Calculated properties

When Ti6GaSn in P-6m2 is calculated with DFT (PBE), the lattice constant a is 5.812 Å, the length of lattice vector c is 4.708 Å, the ρ_calc is 5.735 g cm⁻³ and the ⟨dNN⟩ is 2.881 Å.

We ran DFT (PBEsol) on CSi₂ in P3̄m1, #164 and found that its lattice constant a is 3.196 Å, its length of lattice vector c is 8.634 Å, its ρ_calc is 2.965 g cm⁻³, its ⟨dNN⟩ is 1.908 Å, its distance from carbon to the closest atom in its first coordination shell is 1.892 Å and its distance from carbon to the furthest atom in its first coordination sphere is 1.940 Å.

When Ti₂PtNiSi₄ in Pm, #6 ((001)-plane biaxial strain: +1.6%) is calculated with DFT (PBE), the lattice constant a is 5.504 Å, the cell length b is 3.724 Å, the length of lattice vector c is 5.919 Å, the ρ_calc is 6.321 g cm⁻³, the ⟨dNN⟩ is 2.422 Å and the distance from silicon to the closest atom in its first coordination shell is 2.309 Å.

We ran DFT (r2SCAN) on Al₄PAs₃ in Pmm2, #25 ((001)-plane biaxial strain: +0.75%) and found that its lattice constant a is 4.007 Å, its cell length b is 8.019 Å, its length of lattice vector c is 5.579 Å, its ρ_calc is 3.369 g cm⁻³, its ⟨dNN⟩ is 2.423 Å and its distance from aluminum to the closest atom in its first coordination shell is 2.387 Å.

When HfZrSe₄ in P4̄m2, #115 is calculated with DFT (PBEsol), the lattice constant a is 4.572 Å, the length of lattice vector c is 6.624 Å, the ρ_calc is 7.022 g cm⁻³, the ⟨dNN⟩ is 2.661 Å and the closest interatomic contact involving zirconium is 2.666 Å.

When Ba₄Zr₃MnO₁₂ in P4/mmm, #123 is calculated with PBE+U, the lattice constant a is 4.199 Å and the length of lattice vector c is 16.55 Å.

When Ba₂ZrTiO₆ in P4/mmm, #123 ((110)-plane biaxial strain: -1%) is calculated with DFT (PBE), the lattice constant a is 5.807 Å, the length of lattice vector c is 4.109 Å, the ρ_calc is 6.110 g cm⁻³, the ⟨dNN⟩ is 2.188 Å, the distance from titanium to the closest atom in its first coordination shell is 1.970 Å and the distance from titanium to the furthest atom in its first coordination sphere is 2.054 Å.

When Co₃PtPd₈Ni₄ in R3m, #160 (under an applied pressure of 4 GPa) is calculated with DFT (PBEsol), the lattice constant a is 2.645 Å, the length of lattice vector c is 101.2 Å, the ρ_calc is 11.85 g cm⁻³, the ⟨dNN⟩ is 2.534 Å, the distance from palladium to the closest atom in its first coordination shell is 2.551 Å and the distance from palladium to the furthest atom in its first coordination sphere is 2.780 Å.

When wurtzite AlAs in P6₃mc, #186 is calculated with DFT-LDA, the lattice constant a is 3.982 Å, the length of lattice vector c is 6.547 Å, the ρ_calc is 3.764 g cm⁻³, the ⟨dNN⟩ is 2.442 Å, the distance from arsenic to the closest atom in its first coordination shell is 2.442 Å and the distance from arsenic to the furthest atom in its first coordination sphere is 2.451 Å. In the lab, AlAs (zincblende, F-43m) shows a density of 3.76 g/cm³ (calculated from lattice parameter).

When SbVSe4 in P63/mmc (-1.2% biaxial strain in the (0001) plane) is calculated with PBE+D3(BJ), the lattice constant a is 3.492 Å, the length of lattice vector c is 24.81 Å, the ρ_calc is 6.194 g cm⁻³, the ⟨dNN⟩ is 2.648 Å, the distance from vanadium to the closest atom in its first coordination shell is 2.511 Å and the distance from vanadium to the furthest atom in its first coordination sphere is 2.511 Å.

When NbWMo₂ in Pm, #6 ((001)-plane biaxial strain: -1.5%) is calculated with DFT (PBE), the lattice constant a is 5.243 Å, the cell length b is 4.458 Å, the length of lattice vector c is 5.615 Å, the ρ_calc is 12.04 g cm⁻³, the ⟨dNN⟩ is 2.721 Å and the distance from niobium to the closest atom in its first coordination shell is 2.739 Å.

We ran PBE+D3(BJ) on BiSbSeTe₂ in C2/m, #12 ((100)-plane biaxial strain: -1.5%) and found that its lattice constant a is 20.09 Å, its cell length b is 4.178 Å, its length of lattice vector c is 7.245 Å, its ρ_calc is 7.317 g cm⁻³, its ⟨dNN⟩ is 2.983 Å and its distance from tellurium to the closest atom in its first coordination shell is 2.955 Å.

We ran DFT (PBEsol) on Ca₂Pb₃Sn₃ in P4̄m2, #115 ((001)-plane biaxial strain: +1.5%) and found that its lattice constant a is 4.865 Å, its length of lattice vector c is 9.361 Å, its ρ_calc is 7.929 g cm⁻³, its ⟨dNN⟩ is 3.364 Å, its distance from tin to the closest atom in its first coordination shell is 3.352 Å and its distance from tin to the furthest atom in its first coordination sphere is 3.440 Å.

We ran DFT (PBE) on Sc3Nb3Bi2 in Amm2 (at 2 GPa) and found that its lattice constant a is 5.009 Å, its cell length b is 6.123 Å, its length of lattice vector c is 10.86 Å, its ρ_calc is 8.291 g cm⁻³, its ⟨dNN⟩ is 2.931 Å and its mean radius of the first coordination shell around the niobium site is 3.015 Å.

We ran DFT (PBE) on Hf₂Zr₃N₅ in R3̄m, #166 (uniaxial strain ε = +1% along [010]) and found that its lattice constant a is 3.239 Å, its length of lattice vector c is 39.52 Å, its ρ_calc is 9.665 g cm⁻³, its ⟨dNN⟩ is 2.272 Å, its distance from zirconium to the closest atom in its first coordination shell is 2.287 Å and its distance from zirconium to the furthest atom in its first coordination sphere is 2.325 Å.

We ran DFT (r2SCAN) on cubic perovskite LaAlO₃ and found that its lattice constant a is 3.784 Å, its ρ_calc is 6.556 g cm⁻³, its ⟨dNN⟩ is 2.049 Å, its distance from aluminum to the closest atom in its first coordination shell is 1.892 Å and its distance from aluminum to the furthest atom in its first coordination sphere is 1.892 Å. Experiment gives it a = 3.792 Å (cubic, cubic cell). Experiment gives LaAlO3 (pseudocubic perovskite, R-3c) a density of 6.51 g/cm³ (single crystal, 298 K).

We ran DFT (PBE) on Er4Ni13C4 in Cmmm and found that its lattice constant a is 11.68 Å, its cell length b is 11.94 Å and its length of lattice vector c is 3.834 Å. In experiments on it, a = 11.694, b = 11.975, c = 3.856 Å (diffraction, on the paper's own axes).

When Na6AsPS4Se4 in P1 (-1% biaxial strain in the (001) plane) is calculated with DFT (PBEsol), the lattice constant a is 7.019 Å, the cell length b is 7.049 Å, the length of lattice vector c is 7.222 Å, the ρ_calc is 3.199 g cm⁻³, the ⟨dNN⟩ is 2.443 Å and the distance from sulfur to the closest atom in its first coordination shell is 2.054 Å.

When TiNbO₄ in Pca2₁, #29 ((100)-plane biaxial strain: -2.4%) is calculated with DFT (PBE), the lattice constant a is 9.690 Å, the cell length b is 5.200 Å, the length of lattice vector c is 5.490 Å, the ρ_calc is 4.917 g cm⁻³, the ⟨dNN⟩ is 1.937 Å and the distance from titanium to the closest atom in its first coordination shell is 1.913 Å.

When La₂AgInSb₄ in P4̄m2, #115 is calculated with DFT (PBE), the lattice constant a is 4.470 Å, the length of lattice vector c is 11.27 Å, the ρ_calc is 7.284 g cm⁻³ and the ⟨dNN⟩ is 3.173 Å.

When MgCdSn₂O₆ in R3, #146 (under an applied pressure of 5 GPa) is calculated with DFT (PBEsol), the lattice constant a is 5.358 Å, the length of lattice vector c is 14.16 Å, the ρ_calc is 6.652 g cm⁻³, the ⟨dNN⟩ is 2.053 Å, the distance from oxygen to the closest atom in its first coordination shell is 2.032 Å and the distance from oxygen to the furthest atom in its first coordination sphere is 2.178 Å.

We ran DFT (PBEsol) on LaCo₂As₂ in I4/mmm, #139 and found that its lattice constant a is 4.027 Å, its length of lattice vector c is 10.23 Å, its ρ_calc is 8.141 g cm⁻³, its ⟨dNN⟩ is 2.491 Å, its distance from arsenic to the closest atom in its first coordination shell is 2.320 Å and its distance from arsenic to the furthest atom in its first coordination sphere is 2.320 Å. In the lab, it shows a = 4.044, c = 10.52 Å (298 K, diffraction).

We ran DFT (PBEsol) on Nb3MoO8 in C222 (+1.5% uniaxial strain along [001]) and found that its lattice constant a is 5.600 Å, its cell length b is 8.563 Å, its length of lattice vector c is 5.749 Å, its ρ_calc is 6.055 g cm⁻³, its ⟨dNN⟩ is 1.985 Å and its distance from oxygen to the closest atom in its first coordination shell is 1.945 Å.

We ran DFT (PBE) on ZnRh₂O₄ in Fd3̄m, #227 and found that its lattice constant a is 8.617 Å, its ρ_calc is 6.959 g cm⁻³ and its ⟨dNN⟩ is 2.039 Å. Experiment gives it a = 8.506 Å (powder, experimental value quoted from earlier work).